- NbWMo (P3m1, #156), at 2 GPa: GGA-PBEsol volume 16.0 Å3/atom
- NiCu (Pmmn, #59), +1.5% biaxial strain in the (001) plane: GGA-PBEsol volume 11.1 Å3/atom
- CdSnSTe (R3m, #160): r²SCAN volume 26.5 Å3/atom
- rutile niobium dioxide (P42/mnm, #136): GGA-PBEsol volume 11.7 Å3/atom [measured: NbO2 (I41/a): volume = 11.68 Å³/atom (diffraction)]
- Co3NiSi8 (Cmmm, #65): GGA-PBEsol volume 12.6 Å3/atom
- InScAl2N4 (P3m1, #156), +2% biaxial strain in the (10-10) plane: rVV10 volume 13.4 Å3/atom
- Cs2TiCl3Br3 (R3m, #160), at 1.5 GPa: GGA-PBE volume 30.0 Å3/atom
- Zn4S2SeTe (P3m1, #156): PET-OMat-S (machine-learned potential) volume 23.3 Å3/atom